DFT results

crystal & symmetry & system & functional & remark & result & measured \\
\hline
monoclinic SrLa2S2Se2 & Cc & phosphorus at the sulfur position (site 1 of 2), x_P = 12.5% & PW91 & - & calculated energy of the lowest unoccupied state relative to the highest occupied state 0.000 eV & - \\
rhombohedral Sc3AlN4 & R-3m & (11-20) slab, 7.8 Å thick & LDA & - & E_vac − E_CBM 3.56 eV & - \\
monoclinic Sr3Mg5AlSb6 & C2/m & pair in the close arrangement & r2SCAN & doubtful & total spin moment m_s of the cell 0.449 μ_B; maximum atom-resolved spin moment 0.022 μ_B & - \\
orthorhombic YNiC2 & Amm2 & - & r2SCAN & - & unit cell dimension a 3.609 Å; lattice parameter b 4.490 Å; unit cell dimension c 5.985 Å; ρ_calc 5.878 g/cm^3; average distance from each atom to its closest neighbor 1.825 Å; min. internuclear distance 1.368 Å & a = 3.572, b = 4.507, c = 6.032 Å (single crystal, 320 K, single-crystal X-ray diffraction, on the paper's own axes) \\
orthorhombic CoFe & Cmmm & (010) slab, 12.1 Å thick & PBE & - & average distance from each atom to its closest neighbor 2.434 Å; slab thickness d between the centres of the outermost atoms 10.24 Å; min. internuclear distance 2.387 Å & - \\
NbIn3N4 & Pm-3m & neutral N vacancy (next to 6 In), 32-atom cell & PBEsol & - & average outward movement of the atoms coordinating the defect site -0.059 Å; max. displacement of host atoms 0.414 Å & - \\
K2RbCl3 & I4/mmm & S substituting for Cl (next to 2 K and 4 Rb), 1 in 15 & LDA & - & total spin moment m_s of the cell 1 μ_B; maximum atom-resolved spin moment 0.439 μ_B & - \\
low quartz (silicon(IV) oxide) & - & (0001) slab, 5.5 Å thick & LDA & - & ionization energy 8.57 eV & SiO2 (amorphous): ionisation energy 9.4 eV \\
rhombohedral Li2ClI & R-3m & neutral iodine vacancy, supercell size: 28 atoms & PBE & - & total spin moment m_s of the cell 1 μ_B; maximum atom-resolved spin moment 0.008 μ_B & - \\
orthorhombic Y3InAlN5 & Imm2 & - & r2SCAN & - & ρ_calc 6.026 g/cm^3; average distance from each atom to its closest neighbor 2.287 Å; unit cell dimension a 3.317 Å; lattice parameter b 4.780 Å; unit cell dimension c 16.63 Å; mean interatomic distance between yttrium and its 6 nearest neighbouring atoms 2.382 Å & - \\
monoclinic Ti2GeO6 & C2 & - & PBEsol & doubtful & unit cell dimension a 9.105 Å; unit cell dimension c 5.891 Å; mean interatomic distance between germanium and its 4 nearest neighbouring atoms 1.766 Å & - \\
monoclinic W2Mo5 & C2/m & (001) slab, 15.7 Å thick & r2SCAN+SOC & - & vacuum work function 3.80 eV & - \\
trigonal Si2CGe & P3m1 & neutral carbon vacancy, +2% biaxial epitaxial strain on (0001) (ordered-phase indexing), 36-atom simulation cell & GFN1-xTB (tight binding) & - & electronic density of states near the Fermi level (within about 0.4 eV) 0.195 states/eV per atom & - \\
orthorhombic Ta2AsP & Imm2 & (010) slab, 6.8 Å thick & PBE & - & γ_surf 2.42 J/m2 & - \\
hexagonal molybdenum monoarsenide & P6_3/mmc & antimony at the molybdenum position (site 2 of 2), sublattice concentration 1/16 & PBE & - & electronic density of states near the Fermi level (within about 0.4 eV) 0.501 states/eV per atom & - \\
cubic europium hexaboride & Pm-3m & strontium at the europium position, sublattice concentration 1/4 & PBEsol & - & ΔE_sub 0.31 eV & - \\